Calculated properties

When hexagonal TiMoSi (P-62m) is calculated with PBEsol, the volume is 15 Å³ per atom.
We ran PBEsol on As2O5 (Fdd2) (-1.2% biaxial strain in the (100) plane) and found that its volume is 15 Å³ per atom. Experimentally, unstrained As2O5 (P212121) has a volume of 12.07 Å³/atom (diffraction).
We ran PET-OMat-S (machine-learned potential) on tetragonal Ga$_{3}$NAs$_{2}$ (I-4m2) and found that its volume is 19 Å³ per atom.
When rhombohedral PtNi$_{3}$Al$_{4}$ (R3) (at 6 GPa) is calculated with PBE, the density of states within about 0.2 eV of the Fermi level is 0.242 states/eV per atom.